orthorhombic Na2Si2S5 in Cmcm by DFT-r2SCAN => mean atomic volume 23 Å³ per atom; vs observed: volume = 23.18 Å³/atom (diffraction)
L12 La3In (111) in Pm-3m by DFT-r2SCAN => E_vac − E_F 3.1 eV
KCoO2 in P41212 by r2SCAN+U => mean atomic volume 15 Å³ per atom; vs observed: KCoO2 (P4/nmm): volume = 14.36 Å³/atom (diffraction)
rhombohedral Mg3SeO6 in R-3 by DFT-r2SCAN => mean atomic volume 10 Å³ per atom